Calculated properties

1. Ti4C2TeSe (P-6m2), in the unit cell of Zr4C2TeSe: N12 calculated band gap 0.00 eV
2. ZrAg3 (P4/nmm): r²SCAN formation energy -0.03 eV/atom
3. Mg5TeSe4 (Immm), +1% biaxial strain parallel to (100): CHGNet 0.3.0 (machine-learned potential) volume 22.3 Å³/atom
4. CsGeBiBr6 (P312): GGA-PBEsol (remark: without LO-TO splitting) highest zone-center phonon 176 cm-1
5. FeB4 (Pnnm), +3% biaxial strain parallel to (001): r²SCAN lattice constant a 4.650 Å, lattice constant b 5.411 Å, lattice constant c 2.947 Å, density 4.438 g/cm³, mean distance to the nearest neighbour 1.794 Å, shortest distance from B to its first shell of neighbours 1.734 Å [experiment: FeB4 (orthorhombic Pnnm): a = 4.579, b = 5.298, c = 2.999 Å (single crystal X-ray diffraction, on the paper's own axes)]
6. Y3InS6 (Cmc21): optB88-vdW (remark: doubtful: it includes the strain energy of another functional's geometry) formation energy -2.08 eV/atom
7. InGa2B2As5 (R3m): r²SCAN volume 20.2 Å³/atom
8. AgSb2BiSe6, isolated sheet: HSE06@PBE (remark: doubtful) ionization potential 5.81 eV
9. InAlB2N4 (I-42m): HSE density 5.102 g/cm³, mean distance to the nearest neighbour 1.738 Å, lattice constant a 4.065 Å, lattice constant c 8.642 Å, mean distance from the Al site to its 4 nearest neighbours 1.871 Å
10. VCo (Pm-3m), +3% [111] uniaxial strain, lateral dimensions fixed: GGA-PBEsol mean distance to the nearest neighbour 2.482 Å, shortest distance from V to its first shell of neighbours 2.482 Å, longest distance from V to its first shell of neighbours 2.548 Å
11. PdAgSn (P4/nmm): r²SCAN volume 18.8 Å³/atom
12. awaruite (Ni3Fe), +3% biaxial strain parallel to (111): EAM (force field) energy relative to the unstrained cell 29.57 meV/atom, mean in-plane stress, positive in tension 12.66 GPa
13. TiSn2S2Te2Se2 (C2/m), -1% biaxial strain parallel to (100): r2SCAN+D3(BJ) calculated band gap 0.00 eV
14. Pt7Co4 (P-1): EAM (force field) bulk modulus 264 GPa
15. La2Co17 (R-3m): HSE12s density of states within about 0.4 eV of the Fermi level 0.293 states/eV per atom, spin polarisation near the Fermi level -32.19 %, largest spin moment on one atom 2.227 μB
16. Ca3GeO (Imma), [100] axis strained uniaxially by +1%: HSE longest distance from Ca to its first shell of neighbours 2.376 Å, mean transverse strain -0.161 %
17. ZrZnPbAl (Pmmm), (001) plane strained biaxially by -2.4%, remaining dimensions unchanged: r²SCAN (remark: doubtful) mean Fermi velocity 6.175 10⁵ m/s
18. SnZnSSe (P3m1): evGW0@r2SCAN calculated band gap 1.64 eV
19. Cd3Hg4STe6 (R3m): r²SCAN lattice constant a 4.583 Å, lattice constant c 78.42 Å, density 6.764 g/cm³, mean distance to the nearest neighbour 2.783 Å
20. α-BaZrP2O8: GGA-PBEsol volume 14.9 Å³/atom
21. Al6BAs7 (R3m): HSE calculated smallest direct gap 1.136 eV
22. InGa3AsP3 (Amm2): GGA-PBEsol volume 22.0 Å³/atom
23. Fe3Co3Ni (I4mm): SevenNet-l3i5 (machine-learned potential) (remark: doubtful: it relaxed to a cell whose proportions differ from the given one's by over 8%) elastic constant C44 193.4 GPa, Poisson's ratio (Hill average) 0.340, longitudinal speed of sound in a polycrystal 7.520 km/s, transverse speed of sound in a polycrystal 3.700 km/s, elastic Debye temperature 549.2 K
24. Cu2MnSbS4 (Fmm2), spins 120° spiral: GGA-PBEsol magnetic moment 0.00 μB/atom